Simulation summary

NiPdO$_{2}$ (R$\bar{3}$m) (-0.5% equibiaxial strain in (0001)) was studied in PBEsol, where its volume per atom equals 10 A^3/atom. Within PBEsol, GaY$_{4}$N$_{5}$ (C2/m) is found to have a volume per atom of 13 A^3/atom. PbSnRh$_{4}$Fe$_{2}$ (Cmmm) was studied in HSE06, where its volume per atom equals 15 A^3/atom. In$_{2}$CuAsSe$_{2}$ (I$\bar{4}$m2) (-3% equibiaxial strain in (001)) was studied in PBEsol, where its volume per atom equals 25 A^3/atom. NbHf$_{2}$Se$_{6}$ (R$\bar{3}$) was studied in HSE06+D3(BJ), where its volume per atom equals 22 A^3/atom. ordered Sn$_{0.5}$Ge$_{0.5}$Se$_{2}$ (C2/m) (-1.5% equibiaxial strain in (100)) was studied in r2SCAN+D3(BJ), where its volume per atom equals 24 A^3/atom. CsNa5H4F2 (Cmmm) was studied in LDA, where its volume per atom equals 16 A^3/atom. Within LDA, Mg2SiO4 (Cmc21) is found to have a volume per atom of 9 A^3/atom. In experiments on Mg2SiO4 (Pnma), the volume is 10.34 Å³/atom (diffraction). GeSn6C (P3m1) (+2.4% biaxial strain in the (0001) plane) was studied in r2SCAN, where its volume per atom equals 30 A^3/atom. LuH$_{2}$O$_{2}$Cl (P2$_{1}$/m) was studied in HSE06, where its volume per atom equals 12 A^3/atom. As measured, LuH2O2Cl (P21/m) has a volume of 11.46 Å³/atom (140 K, diffraction). InSbS3 (C2/m) (+0.5% biaxial strain in the (100) plane) was studied in r2SCAN+D3(BJ), where its volume per atom equals 24 A^3/atom. Within rVV10, MgTiPd2 (Fm-3m) is found to have a volume per atom of 16 A^3/atom. Al$_{2}$In$_{2}$N$_{3}$As (Cmm2) was studied in LDA, where its volume per atom equals 15 A^3/atom. ordered Cs$_{0.5}$K$_{2.5}$Bi (P3m1) was studied in r2SCAN, where its volume per atom equals 48 A^3/atom. Within Stillinger-Weber (force field), CdZn4S3Te2 (R3m) (+1.5% biaxial strain in the (11-20) plane) is found to have a volume per atom of 25 A^3/atom. Within SevenNet-l3i5 (machine-learned potential), MoNbZrN$_{3}$ (P$\bar{3}$m1) is found to have a volume per atom of 11 A^3/atom. Within TM, Li$_{4}$Cs$_{2}$Br$_{5}$Cl (I$\bar{4}$2m) is found to have a volume per atom of 28 A^3/atom. Within LDA, Ga$_{2}$SSe$_{2}$ (Imm2) is found to have a volume per atom of 23 A^3/atom. Within r2SCAN, ZnMnSi (P4/nmm) (remark: not the ground state) is found to have a volume per atom of 14 A^3/atom. Cs2PtI6 (Fm-3m) was studied in r2SCAN, where its volume per atom equals 43 A^3/atom. Experiment gives it a volume of 38.59 Å³/atom (diffraction). Within MS1, LiZrRhGe (F-43m) is found to have a volume per atom of 15 A^3/atom. AgScBaTe$_{2}$Se (Cmcm) was studied in r2SCAN, where its volume per atom equals 29 A^3/atom. Within PET-MAD-S 1.6 (machine-learned potential), hexagonal zirconium monoxide (P$\bar{6}$2m) is found to have a volume per atom of 13 A^3/atom. As measured, ZrO (Fm-3m) has a volume of 12.33 Å³/atom (diffraction). aluminum antimonate (AlSbO$_{4}$) (P2$_{1}$) was studied in PBEsol, where its volume per atom equals 19 A^3/atom.